Computed values

According to HSE06+D3, RbMg<sub>2</sub>BiTe (rubidium magnesium bismuth telluride) (space group Pnma, no. 62) has a formation energy of -0.79 eV per atom.
According to r²SCAN, Cr2AlC MAX phase (space group P63/mmc) has a shear modulus of 134 GPa and a Young's modulus of 317 GPa. Experiment gives Cr2AlC (P63/mmc) a shear modulus of 116 GPa (sample of density 5.1 g/cm3) and a Young's modulus of 288 GPa.
According to r2SCANh, GeSi<sub>11</sub>C<sub>12</sub> (space group P31m, no. 157) has a calculated band gap of 3.24 eV.
According to r²SCAN, BaHgSe<sub>2</sub> (barium mercury selenide) (space group Cmc2<sub>1</sub>, no. 36) has a bulk modulus of 25 GPa.
At the r²SCAN level, W<sub>2</sub>B<sub>3</sub> (tungsten boride) (space group P6<sub>3</sub>/mmc, no. 194) shows a bulk modulus of 311 GPa.
At the HSE level, CdO4S (space group Cmcm) shows a magnetic moment of 0.00 μB per atom.
According to r2SCAN+rVV10, RaB<sub>2</sub>O<sub>4</sub> (space group Pbcn, no. 60) has a volume of 14.8 Å³ per atom.
At the r²SCAN level, MgHgAl (space group P-3m1) shows a magnetic moment of 0.00 μB per atom.
At the r²SCAN level, Li<sub>2</sub>ZrN<sub>2</sub> (lithium zirconium nitride) (space group P-3m1, no. 164) shows a volume of 10.1 Å³ per atom.
According to r²SCAN, the (11-1) surface of Sc<sub>2</sub>Rh<sub>3</sub>Al<sub>9</sub> intermetallic (space group C2/c, no. 15) has a surface energy of 1.90 J/m².
At the DD-RSH-CAM with spin-orbit coupling level, Sr<sub>3</sub>MgCdAs<sub>2</sub>Se<sub>2</sub> (space group P6<sub>3</sub>mc, no. 186) shows a calculated band gap of 2.22 eV.
According to r2SCAN+rVV10, CsCuTiTe<sub>3</sub> (cesium copper titanium telluride) (space group Cmcm, no. 63) has a bulk modulus of 31 GPa.
According to RPBE, the (010) surface of MoAlB MAB phase (space group Cmcm) (slab: large) has an adsorption energy of H by RPBE of -0.61 eV.
According to r2SCAN+rVV10, NaCaSnON (space group P6<sub>3</sub>mc, no. 186) has a magnetic moment of 0.00 μB per atom.
According to r2SCAN+rVV10, CdSnAs<sub>2</sub> (cadmium tin arsenide) (space group Pbam, no. 55) has a shear modulus of 19 GPa and a Young's modulus of 45 GPa. In experiments on CdSnAs2 (I-42d), the Young's modulus is 75.3 GPa.
At the r²SCAN level, Eu4ZrN4 (space group C2/c) shows a calculated band gap of 0.00 eV.